* RuIrCo6 in Pmm2: DFT (PBEsol) total magnetic moment per atom 1.04 μB/atom
* CrFe6Ge6 in P6/mmm: r2SCAN meta-GGA total magnetic moment per atom 1.28 μB/atom
* GdVO3 in Pm-3m, on the lattice of PrVO3: r2SCAN meta-GGA (remark: doubtful) total magnetic moment per atom 1.76 μB/atom
* CoPt7 in Fm-3m, +2% biaxial strain in the (001) plane, other dimensions held: HSE06 hybrid DFT (remark: doubtful) total magnetic moment per atom 0.63 μB/atom
* KMn2F7 in Cmmm: HSE06 hybrid DFT total magnetic moment per atom 0.80 μB/atom
* C4H24Cl2N8NiO8S4 in P-1: DFT-LDA total magnetic moment per atom 0.04 μB/atom
* FePd2Au in R-3m: DFT-LDA total magnetic moment per atom 0.88 μB/atom
* V2Pd3Pt3 in Fmmm: HSE06 hybrid DFT total magnetic moment per atom 0.40 μB/atom
* VNbO4 in P21/m, +4.5% shear strain between [001] and [100]: AM05 total magnetic moment per atom 0.32 μB/atom
* C10H22MnN4O16P4 in P-1, at 5 GPa: r²SCAN+rVV10 total magnetic moment per atom 0.09 μB/atom
* CuNi2IO6 in R3: r2SCAN meta-GGA total magnetic moment per atom 0.41 μB/atom
* C16H24I4CuN2 in C2: rVV10 total magnetic moment per atom 0.02 μB/atom
* KGdSSe in R3m: PBEsol+D3(BJ) total magnetic moment per atom 1.75 μB/atom
* Fe6SnSi in R-3m: DFT (PBEsol) total magnetic moment per atom 1.31 μB/atom
* Sr2Mn2OSe2F2 in I4/mmm, spins ferromagnetic: r2SCAN meta-GGA total magnetic moment per atom 1.11 μB/atom
* MnB4 in Pnnm, +3% biaxial strain in the (100) plane: DFT (PBEsol) total magnetic moment per atom 0.12 μB/atom
* RhCo5 in C2/m: DFT (PBEsol) total magnetic moment per atom 1.46 μB/atom
* Fe2PtAgNi4 in P4/mmm: r2SCAN meta-GGA total magnetic moment per atom 1.23 μB/atom
* FeCoPd4Ni10 in C2/m, +0.5% uniaxial strain along [010]: HSE06 hybrid DFT total magnetic moment per atom 0.91 μB/atom
* ZrVSe4 in P2/m: rev-vdW-DF2 total magnetic moment per atom 0.18 μB/atom
* GdNiO2 in P4/mmm, at 8 GPa: TASK total magnetic moment per atom 1.98 μB/atom
* Mn5Ni6Si in Immm: DFT (PBEsol) total magnetic moment per atom 1.68 μB/atom
* URhAl in P-62m, +2.25% uniaxial strain along [0001], other dimensions held: DFT (PBEsol) total magnetic moment per atom 0.63 μB/atom; vs lab value: unstrained URhAl (P-62m): saturation moment per atom = 0.35 μB (single crystal, 2 K, SQUID magnetometry)
* SrCoPdO6 in P-31m, +2% uniaxial strain along [0001], other dimensions held: DFT (PBEsol) (remark: doubtful: a missing or small moment may come from starting with too little spin, or none) total magnetic moment per atom 0.22 μB/atom
* CoZrO3 in R-3: DFT (PBEsol) total magnetic moment per atom 0.60 μB/atom
* Fe3Co2Ni7 in C2: PBEsol+SOC total magnetic moment per atom 1.28 μB/atom
* HfVSe2Te2 in Cm: r²SCAN+D3(BJ) total magnetic moment per atom 0.22 μB/atom
* Ca3CoO in Pm-3m, spins 120° spiral: HISS total magnetic moment per atom 0.00 μB/atom
* Fe2AsI in R3m, at 6 GPa: HSE06 hybrid DFT (remark: doubtful) total magnetic moment per atom 0.50 μB/atom
* CaCrRh2 in P4/mmm, at 9 GPa: DFT-LDA total magnetic moment per atom 0.00 μB/atom
* Li14Mn2O9 in P-3: DFT (PBEsol) total magnetic moment per atom 0.40 μB/atom
* BiVF6 in Fm-3m: r²SCAN+SOC total magnetic moment per atom 0.25 μB/atom